Compound & Space group & System & experimental value & Functional & Remark & Result \\
\hline
Rb4Sn3GeSb2Bi2 & Cm & - & - & HSE06 & - & computed band gap 0.30 eV \\
In4AlP3Sb2 & Imm2 & keeping the In4AlAs3Sb2 lattice & - & HISS & - & computed smallest direct gap 0.799 eV \\
LuIn2S4 & Imma & - & - & PBEsol & - & density of states within about 0.4 eV of the Fermi level 0.344 states/eV per atom; shear modulus (Hill average) 12.78 GPa; Young's modulus (Hill average) 35.84 GPa; highest zone-centre vibration of the computed cell 295.1 cm⁻¹; Poisson's ratio (Hill average) 0.402; longitudinal speed of sound in a polycrystal 3.845 km/s \\
Ga2Al5As2Sb5 & R3m & -1.2% uniaxial strain along [0001] & - & PBEsol & without LO-TO splitting & top optical phonon 359 cm⁻¹ \\
Mg4Zn3Ga & P4/mmm & - & - & HSE06 & - & energy of formation -0.06 eV per atom \\
HfSnSe2Te2 & P-3m1 & - & - & HSE06 & - & computed band gap 0.00 eV \\
ZnAlGaSe4 & I-4 & - & - & LDA & - & elastic constant C33 74.59 GPa; elastic constant C44 39.37 GPa; highest zone-centre vibration of the computed cell 374.9 cm⁻¹; energy of mixing from ZnAl2Se4 and ZnGa2Se4 in the I-4 structure 1.819 meV/atom; Poisson's ratio (Hill average) 0.253; longitudinal speed of sound in a polycrystal 4.123 km/s \\
HfZrV2Si2 & I4mm & keeping the HfZrNb2Si2 lattice & - & HSE06 & - & lowest optical phonon at the zone centre (negative if imaginary) 113.5 cm⁻¹ \\
hexagonal Na3P & P6_3/mmc & - & - & SCAN & - & computed smallest direct gap 0.981 eV \\
NaRhF6 & R-3 & - & - & CHGNet 0.3.0 (machine-learned potential) & - & lowest optical phonon at the zone centre (negative if imaginary) 58.66 cm⁻¹ \\
MgMoO4 & C2/c & - & MgMoO4 (C2/m): formation enthalpy = -1400 kJ/mol, or -2.419 eV/atom (298 K, Kubaschewski's thermochemical tables) & HSE06 & doubtful: it includes the strain energy of another functional's geometry & energy of formation -2.25 eV per atom \\
TiAuAl & F-43m & - & - & PBEsol & - & mean electron mass 0.59 electron masses \\
rocksalt TiC & - & uniaxial strain ∥ [111]: +2% & - & MEAM (force field) & - & lowest optical phonon at the zone centre (negative if imaginary) 689.7 cm⁻¹ \\
Ba2Sc2O5 & P4/mmm & at 9 GPa & - & rigid-ion Morse (force field) & - & lowest optical phonon at the zone centre (negative if imaginary) 92.38 cm⁻¹ \\
YbMn2Sb2 & P-3m1 & - & band gap = 0.4 eV (single crystal, thermal activation of resistance) & PBEsol+SOC & not the ground state; 4f levels left out & computed band gap 0.00 eV \\
Mg2IrSi2 & P4/mbm & - & - & r2SCAN & - & energy of formation -0.50 eV per atom \\
SrNiSeO6 & P312 & - & - & HSE06 & - & mean electron mass 2.23 electron masses \\
MgZnO2 & P4/mmm & -1% uniaxial strain along [110] & MgZnO2 (alloy, P63mc): band gap = 4.5 eV (film) & GW (G0W0 from r²SCAN) & - & computed smallest direct gap 5.044 eV \\
Li2HgSiSe4 & I-42m & - & - & r2SCAN & - & density 4.829 g/cm³; mean distance to the nearest neighbour 2.394 Å; lattice constant a 5.771 Å; lattice constant c 11.53 Å; mean distance from the Li site to its 4 nearest neighbours 2.522 Å \\
Zn2AlNO2 & Cmc2_1 & - & - & PBEsol+D3(BJ) & - & energy of formation -1.53 eV per atom \\
FeCo2PdN & P4/mmm & shear strain of +2.25% between the [110] and [001] directions & - & PBEsol & - & lowest optical phonon at the zone centre (negative if imaginary) 112.7 cm⁻¹ \\
CaMgVI6 & P312 & - & - & vdW-DF2 & - & volume 39.1 Å³ per atom \\
HfZr3Cl8 & R3m & - & - & BEEF-vdW & - & energy of formation -1.71 eV per atom \\
InGaPAs & R3m & -3% (0001) biaxial strain & - & HSE06 & - & volume 23.2 Å³ per atom \\